Compound & Symmetry & Method & Remark & Result & measured \\
\hline
ilmenite-type LiAsO3 & R-3 & r2SCAN meta-GGA & - & mass density 4.54 g/cm^3; formation energy with respect to competing phases -39 meV per atom; atomisation energy per atom 4.31 eV per atom & LiAsO3 (C2/c): density 3.66 g/cm³ (single crystal, pycnometry) \\
LiNbO3-type LiTaO3 & - & HSE06 hybrid DFT & - & computed VBM–CBM gap 5.4 eV & band gap 4.8 eV (powder, UV-vis diffuse reflectance) \\
WMoCl6 & P312 & r2SCAN+U+rVV10 & - & mass density 4.23 g/cm^3; formation energy with respect to competing phases 2 meV per atom & - \\
CsAg5Te3 & P4_2/mnm & r2SCAN+rVV10 & - & incompressibility 35 GPa & - \\
Na7Fe6O13 & R-3 & r2SCAN+U & - & mass density 4.12 g/cm^3; formation energy with respect to competing phases 106 meV per atom & - \\
α-CdSO4 & - & GW (G0W0@r2SCAN) & - & computed VBM–CBM gap 6.4 eV & - \\
SrBiFe2O6 & R-3 & r2SCAN meta-GGA & - & highest magnetic moment on any atom 3.73 μB; magnetization 0.40 T; ferromagnetic stabilization energy relative to the lowest competing magnetic order -104 meV per magnetic atom & - \\
hexagonal SrNiO3 & P63/mmc & r2SCAN meta-GGA & - & computed direct gap Eg^dir 1.85 eV & - \\
Mn3As & Cmcm & r2SCAN meta-GGA & - & ΔHf -0.3 eV per atom & - \\
Ag2InGaTe4 & I-4 & r2SCAN meta-GGA & - & ΔHf -0.4 eV per atom & - \\
KMgAlP2 & Cccm & LAK & - & ΔHf -0.8 eV per atom & - \\
KY2Ti2O5S2 & P4/mmm & r2SCAN meta-GGA & the magnetic order is undecided & highest magnetic moment on any atom 0.35 μB; magnetization 0.06 T; absolute spin polarisation at the Fermi level 100 %; ferromagnetic stabilization energy relative to the lowest competing magnetic order 0.0 meV per magnetic atom & - \\